Relaxed structures from a DFT study of interstitial Mo in NbO2 (I41/a)

They can include metastable forms and reference structures, such as a clean host or a free molecule. Learned potentials proposed many of the starting structures, and made any amorphous part.

A periodic cell (1 Mo, 32 Nb and 64 O atoms, charge +3, net moment 1 μB), relaxed in DD-RSH-CAM with forces of up to 0.11 eV/Å left:
97
Lattice="-6.8629 -6.8629 -2.9952 -6.8629 6.8629 -2.9952 0 0 -11.981" pbc="T T T"
O -11.985 0.172 -16.411
Nb -8.716 -2.072 -14.992
O -7.069 1.686 -15.019
O -10.595 -1.76 -14.909
O -10.078 1.644 -14.909
Nb -8.566 -5.012 -13.713
Nb -5.134 5.033 -13.657
Nb -5.143 -1.57 -13.621
Nb -8.533 1.496 -13.642
O -5.118 -3.632 -13.461
O -8.577 -0.372 -13.501
O -8.524 3.767 -13.495
O -5.176 0.347 -13.416
O -12.174 0.434 -13.362
O -5.147 3.088 -13.369
O -8.579 -3.063 -13.307
Nb -12.037 -1.607 -13.34
Nb -8.441 5.176 -12.256
Nb -5.258 -5.127 -12.194
Nb -1.884 -1.707 -12.139
O -7.175 -5.159 -11.989
O -10.571 -1.67 -11.981
O -6.531 -1.676 -11.956
O -3.768 -1.668 -11.953
O -7.165 1.705 -12.029
O -3.298 1.695 -12.017
O -9.935 1.832 -12.02
O -6.493 5.164 -11.943
Nb -8.411 -1.681 -11.782
Nb -5.268 1.709 -11.75
O -5.093 -3.728 -10.682
O -8.575 3.793 -10.694
Nb -12.033 -1.579 -10.607
O -1.627 -0.267 -10.552
O -12.2 0.479 -10.598
O -8.626 -3.195 -10.515
O -8.625 -0.165 -10.492
O -5.123 3.116 -10.471
O -5.163 0.317 -10.434
Nb -5.132 -1.782 -10.263
Nb -8.555 1.849 -10.261
Nb -8.721 -1.69 -9.169
Mo -6.896 -6.813 -8.992
O -7.059 -4.754 -9.009
Nb -4.89 -4.665 -8.983
O -6.716 -1.704 -8.961
O -10.671 -1.619 -9.01
O -3.047 1.645 -8.978
O -10.197 1.652 -9.045
O -6.99 1.743 -8.995
Nb -8.807 4.686 -8.991
O -6.667 4.824 -8.978
O -3.506 -1.621 -8.949
Nb -4.982 1.719 -8.78
Nb -5.138 -1.808 -7.714
Nb -8.582 1.825 -7.709
O -8.596 -3.08 -7.483
O -8.574 -0.272 -7.529
O -5.075 0.208 -7.455
O -12.059 0.256 -7.478
O -1.528 -0.447 -7.406
Nb -1.662 1.604 -7.396
O -5.082 3.239 -7.448
O -5.125 -3.762 -7.288
O -8.611 3.758 -7.286
Nb -8.412 -1.659 -6.233
Nb -5.29 1.727 -6.148
O -7.194 -5.133 -6.027
O -3.766 -1.82 -5.958
O -10.498 -1.699 -5.99
O -6.54 -1.7 -5.967
O -9.956 1.664 -6.039
O -7.166 1.679 -6.01
O -3.102 1.704 -5.991
O -6.525 5.186 -5.997
Nb -11.86 1.684 -5.836
Nb -8.443 5.133 -5.752
Nb -5.254 -5.148 -5.737
O -8.606 -3.042 -4.706
O -1.547 -0.412 -4.596
Nb -1.641 1.617 -4.619
O -5.126 3.128 -4.569
O -5.147 -3.739 -4.486
O -8.578 -0.412 -4.527
O -5.128 0.308 -4.525
O -8.583 3.616 -4.496
Nb -8.593 1.507 -4.354
Nb -8.575 -5.005 -4.28
Nb -5.164 -1.579 -4.328
Nb -5.147 5.055 -4.326
O -3.085 1.675 -3.064
O -6.987 -5.104 -3.049
O -6.668 -1.756 -2.976
O -3.634 -1.646 -3.034
Nb -4.97 1.772 -2.972
O -6.644 5.118 -2.969
O -1.699 -0.19 -1.48

A periodic cell (32 Nb and 64 O atoms), relaxed in HSE06 with forces of up to 0.11 eV/Å left:
96
Lattice="-6.8629 -6.8629 -2.9952 -6.8629 6.8629 -2.9952 0 0 -11.981" pbc="T T T"
O -11.981 0.165 -16.496
O -7 -5.096 -15.019
Nb -8.703 -2.074 -14.989
O -7.077 1.751 -14.988
O -10.575 -1.797 -14.946
O -10.087 1.673 -14.944
Nb -8.579 -5.003 -13.709
Nb -5.128 4.984 -13.696
Nb -5.14 -1.514 -13.616
Nb -8.575 1.515 -13.632
O -5.131 -3.621 -13.453
O -8.581 -0.369 -13.494
O -12.008 0.367 -13.454
O -5.177 0.407 -13.479
O -8.564 3.737 -13.478
O -8.544 -3.061 -13.292
Nb -12.015 -1.513 -13.32
O -5.186 3.036 -13.258
Nb -8.429 5.197 -12.251
Nb -5.299 -5.173 -12.209
Nb -1.873 -1.711 -12.139
O -7.191 -5.202 -11.989
O -10.504 -1.675 -12.005
O -6.533 -1.661 -11.966
O -7.205 1.684 -12.005
O -3.329 1.676 -11.99
O -10.014 1.795 -12.002
O -6.519 5.174 -11.951
O -3.791 -1.685 -11.933
Nb -8.426 -1.694 -11.749
Nb -5.296 1.668 -11.702
O -5.182 -3.804 -10.664
O -8.536 3.822 -10.697
Nb -12.002 -1.517 -10.623
O -1.667 -0.246 -10.554
O -8.592 -3.245 -10.502
O -8.609 -0.167 -10.457
O -12.041 0.401 -10.465
O -5.165 3.123 -10.477
O -5.192 0.244 -10.406
Nb -8.598 1.874 -10.261
Nb -5.145 -1.863 -10.247
Nb -8.737 -1.713 -9.143
O -7.069 -5.122 -8.998
Nb -5.024 -4.787 -8.965
O -3.532 -1.68 -8.969
O -10.192 1.682 -8.996
O -3.073 1.687 -9.028
O -7.001 1.765 -9.027
Nb -8.703 4.789 -9.001
O -6.656 5.117 -8.97
O -6.724 -1.766 -8.94
O -10.652 -1.69 -8.938
Nb -4.989 1.709 -8.82
Nb -5.128 -1.876 -7.705
Nb -8.581 1.864 -7.72
O -8.534 -0.246 -7.56
O -8.561 -3.126 -7.489
O -1.684 -0.406 -7.494
O -5.117 0.164 -7.508
O -5.133 3.243 -7.461
O -12.057 0.245 -7.414
O -5.191 -3.823 -7.271
Nb -1.723 1.513 -7.343
O -8.545 3.805 -7.301
Nb -8.43 -1.666 -6.263
Nb -5.301 1.691 -6.216
O -7.207 -5.178 -6.013
O -3.712 -1.795 -5.965
O -10.396 -1.684 -5.976
O -6.52 -1.685 -5.963
O -9.936 1.686 -6.036
O -7.193 1.661 -5.999
O -3.222 1.669 -5.962
O -6.535 5.196 -5.976
Nb -11.853 1.712 -5.828
Nb -8.427 5.17 -5.755
Nb -5.296 -5.2 -5.715
O -8.536 -3.039 -4.703
O -5.179 3.055 -4.675
Nb -1.708 1.515 -4.647
O -5.163 -3.735 -4.487
O -8.551 -0.406 -4.5
O -1.716 -0.368 -4.512
O -5.146 0.368 -4.46
O -8.599 3.618 -4.512
Nb -8.597 -4.988 -4.269
Nb -5.154 -1.524 -4.336
Nb -8.59 1.51 -4.348
Nb -5.145 4.994 -4.256
O -6.654 -1.745 -2.977
O -3.643 -1.673 -3.017
O -3.146 1.797 -3.018
Nb -5.02 2.063 -2.974
O -6.724 5.093 -2.95
O -1.745 -0.166 -1.47

A periodic cell (32 Nb and 64 O atoms), relaxed in DD-RSH-CAM with forces of up to 0.19 eV/Å left:
96
Lattice="-6.8629 -6.8629 -2.9952 -6.8629 6.8629 -2.9952 0 0 -11.981" pbc="T T T"
O -11.98 0.169 -16.497
O -7.007 -5.094 -15.016
Nb -8.707 -2.066 -14.989
O -7.083 1.754 -14.983
O -10.575 -1.797 -14.944
O -10.079 1.677 -14.939
Nb -8.582 -5.006 -13.704
Nb -5.131 4.99 -13.703
Nb -5.142 -1.514 -13.622
Nb -8.572 1.519 -13.629
O -5.133 -3.622 -13.458
O -8.581 -0.36 -13.492
O -12.007 0.361 -13.46
O -5.175 0.4 -13.483
O -8.562 3.755 -13.474
O -8.548 -3.057 -13.297
Nb -12.02 -1.511 -13.321
O -5.179 3.036 -13.274
Nb -5.294 -5.166 -12.213
Nb -8.434 5.198 -12.241
Nb -1.875 -1.709 -12.139
O -7.184 -5.194 -11.989
O -10.512 -1.674 -12.007
O -6.541 -1.661 -11.969
O -7.201 1.687 -12.006
O -3.324 1.683 -11.99
O -10.015 1.797 -12.003
O -6.522 5.175 -11.954
O -3.79 -1.685 -11.942
Nb -8.431 -1.692 -11.746
Nb -5.294 1.673 -11.713
O -5.182 -3.799 -10.662
O -8.541 3.826 -10.682
Nb -12.004 -1.519 -10.621
O -8.591 -3.241 -10.502
O -1.668 -0.251 -10.55
O -8.608 -0.168 -10.458
O -12.037 0.397 -10.459
O -5.168 3.107 -10.482
O -5.192 0.258 -10.413
Nb -5.145 -1.852 -10.254
Nb -8.595 1.871 -10.254
Nb -8.735 -1.709 -9.143
O -7.071 -5.118 -8.995
Nb -5.021 -4.796 -8.969
O -3.539 -1.682 -8.972
O -10.185 1.689 -8.994
O -3.077 1.692 -9.023
O -7.009 1.766 -9.018
Nb -8.706 4.802 -8.998
O -6.652 5.119 -8.972
O -6.718 -1.763 -8.946
O -10.65 -1.691 -8.942
Nb -4.992 1.708 -8.819
Nb -5.129 -1.865 -7.711
Nb -8.581 1.859 -7.711
O -8.535 -0.256 -7.551
O -8.557 -3.11 -7.484
O -1.688 -0.398 -7.494
O -5.118 0.172 -7.506
O -5.135 3.241 -7.462
O -12.054 0.254 -7.419
O -5.184 -3.824 -7.289
Nb -1.723 1.519 -7.342
O -8.549 3.805 -7.31
Nb -8.431 -1.666 -6.252
Nb -5.297 1.696 -6.215
O -7.203 -5.172 -6.013
O -3.712 -1.794 -5.966
O -10.403 -1.691 -5.978
O -6.522 -1.686 -5.963
O -9.939 1.689 -6.03
O -7.185 1.665 -5.997
O -3.214 1.672 -5.957
O -6.542 5.192 -5.974
Nb -11.856 1.711 -5.829
Nb -8.43 5.166 -5.757
Nb -5.292 -5.198 -5.723
O -8.544 -3.036 -4.693
O -5.175 3.055 -4.664
Nb -1.705 1.514 -4.644
O -5.166 -3.741 -4.493
O -8.554 -0.396 -4.499
O -1.717 -0.361 -4.509
O -5.148 0.365 -4.461
O -8.601 3.624 -4.509
Nb -8.596 -4.994 -4.266
Nb -5.156 -1.521 -4.334
Nb -8.587 1.516 -4.346
Nb -5.145 4.997 -4.261
O -6.653 -1.745 -2.981
O -3.647 -1.674 -3.024
O -3.151 1.8 -3.019
Nb -5.019 2.045 -2.976
O -6.718 5.094 -2.956
O -1.747 -0.171 -1.471
